DFT results

At the PET-OMAD-S (machine-learned potential) level, Cd4S2SeTe [Pm] shows a bulk modulus K of 52 GPa.
According to PET-OMat-S (machine-learned potential), AlIn2As3 [P-3m1] has a bulk modulus K of 62 GPa.
At the LDA level, wurtzite cadmium(II) selenide [P63mc] shows a bulk modulus K of 58 GPa. Experiment gives CdSe (P63mc) a bulk modulus of 53.7 GPa (wurtzite).
At the PBEsol level, BP (boron monophosphide) [Fm-3m] shows a bulk modulus K of 170 GPa. As measured, BP (zinc blende, F-43m) has a bulk modulus of 173 GPa (elastic measurements).
At the PET-OMat-S (machine-learned potential) level, Hg4SSeTe2 [P3m1] shows a bulk modulus K of 38 GPa.
At the SevenNet-0 (machine-learned potential) level, NbBiK2O6 [P4/mmm] shows a bulk modulus K of 109 GPa.
According to PET-OMat-S (machine-learned potential), NaCl-type zinc telluride has a bulk modulus K of 56 GPa. Experiment gives ZnTe (zincblende, F-43m) a bulk modulus of 51 GPa.
At the PBE level, cubic perovskite MoBaO3 shows a bulk modulus K of 175 GPa.